* ZrTaW2Si2 [Fmm2]: r2SCAN (remark: without LO-TO splitting) top optical phonon 464 cm-1
* MgSrRh₄ [F4̄3m, cubic]: PET-OMAD-S (machine-learned potential) (remark: without LO-TO splitting) top optical phonon 278 cm-1
* hexagonal diamond Si [P63/mmc], -0.5% uniaxial strain along [0001]: WC (remark: without LO-TO splitting) top optical phonon 514 cm-1; vs observed: unstrained Si (4-layer polytype, P63/mmc): highest zone-centre phonon 516 cm⁻¹ (powder, Raman at room temperature)
* KAgF₆ [R3̄m, rhombohedral], external pressure of 3 GPa: r2SCAN (remark: without LO-TO splitting) top optical phonon 641 cm-1
* Au3Ag4 [Immm], +3.6% uniaxial strain along [010]: r2SCAN (remark: without LO-TO splitting) top optical phonon 148 cm-1
* Sn₂TiS₃Se₃ [P3m1, trigonal]: rVV10 (remark: without LO-TO splitting) top optical phonon 314 cm-1
* SrLi₂SiTe₄ [I4̄2m, tetragonal], biaxially strained by +2.4% in the (001) plane: HSE06 (remark: without LO-TO splitting) top optical phonon 359 cm-1
* Ga4BAs5 [I-4m2], on the lattice of Ga4BP5: r2SCAN (remark: without LO-TO splitting) top optical phonon 637 cm-1
* TiVW [I4mm, tetragonal]: SevenNet-l3i5 (machine-learned potential) (remark: without LO-TO splitting) top optical phonon 230 cm-1
* Hf2Pt2GeSn [R3m]: PBEsol (remark: without LO-TO splitting) top optical phonon 190 cm-1
* TaNi [P4/mmm, tetragonal]: optB88-vdW (remark: without LO-TO splitting) top optical phonon 214 cm-1
* Pb2HgZnS4 [P3m1]: AM05 (remark: without LO-TO splitting) top optical phonon 302 cm-1
* ordered Ta₀.₅Nb₂.₅In [I4/mmm, tetragonal]: PBEsol (remark: without LO-TO splitting) top optical phonon 236 cm-1
* Sc₆Pd₄AlIn [I4/mmm, tetragonal]: r2SCAN (remark: without LO-TO splitting) top optical phonon 271 cm-1
* Ga₄In₂PSb₅ [P3m1, trigonal], biaxially strained by -1.2% in the (112̄0) plane: MACE-MPA-0 (machine-learned potential) (remark: without LO-TO splitting) top optical phonon 334 cm-1
* Cd₃HgS₃Te [Pmm2, orthorhombic]: Stillinger-Weber (force field) (remark: without LO-TO splitting) top optical phonon 376 cm-1
* MnCu₂Al Heusler alloy [Fm3̄m, cubic]: MACE-MPA-0 (machine-learned potential) (remark: without LO-TO splitting) top optical phonon 269 cm-1
* RbMgTlF₄ [I4mm, tetragonal], lattice fixed to that of KMgTlF₄: r2SCAN (remark: without LO-TO splitting) top optical phonon 465 cm-1
* Ba₂CaS₃ [P3̄m1, trigonal]: PET-OMAD-S (machine-learned potential) (remark: without LO-TO splitting) top optical phonon 268 cm-1
* TiSiO₄ [I4₁/a, tetragonal], lattice fixed to that of ZrSiO₄: PBEsol (remark: without LO-TO splitting) top optical phonon 771 cm-1
* NiIr₇ [Fm3̄m, cubic]: SevenNet-0 (machine-learned potential) (remark: without LO-TO splitting) top optical phonon 155 cm-1
* RbMgAgTe2 [I-4m2], -1% uniaxial strain along [001]: PBEsol (remark: without LO-TO splitting) top optical phonon 254 cm-1
* 3R-NbSe₂: HSE06+D3(BJ) (remark: without LO-TO splitting) top optical phonon 307 cm-1
* Ga₄PNSb₂ [Pmm2, orthorhombic]: PBEsol (remark: without LO-TO splitting) top optical phonon 491 cm-1
* InP [P4/nmm, tetragonal]: LDA (remark: without LO-TO splitting) top optical phonon 249 cm-1; vs observed: InP (zinc blende (B3), F-43m): highest zone-centre phonon 306.9 cm⁻¹ (confocal micro-Raman)
* ordered Pb₂Si₀.₅Ge₂.₅ [Cm, monoclinic]: r2SCAN (remark: without LO-TO splitting) top optical phonon 351 cm-1
* NiCu3 [Pm-3m], on the lattice of NiPt3: HSE12s (remark: doubtful; without LO-TO splitting) top optical phonon 151 cm-1
* Na₂TlInCl₄ [P2/m, monoclinic]: MACE-MPA-0 (machine-learned potential) (remark: without LO-TO splitting) top optical phonon 155 cm-1
* RbCaH₂F [P4/mmm, tetragonal], +1.6% [100] uniaxial strain, lateral dimensions fixed: PBEsol (remark: without LO-TO splitting) top optical phonon 1133 cm-1
* Ti₆O [P3̄1m, trigonal], uniaxial strain ε = -1% along [112̄0]: HSE06 (remark: without LO-TO splitting) top optical phonon 517 cm-1
* Gd2MnFe2 [Immm], at 7.5 GPa: PBEsol (remark: without LO-TO splitting) top optical phonon 252 cm-1
* SrB₂PtO₆ [R3̄, rhombohedral], external pressure of 8 GPa: r2SCAN (remark: without LO-TO splitting) top optical phonon 1319 cm-1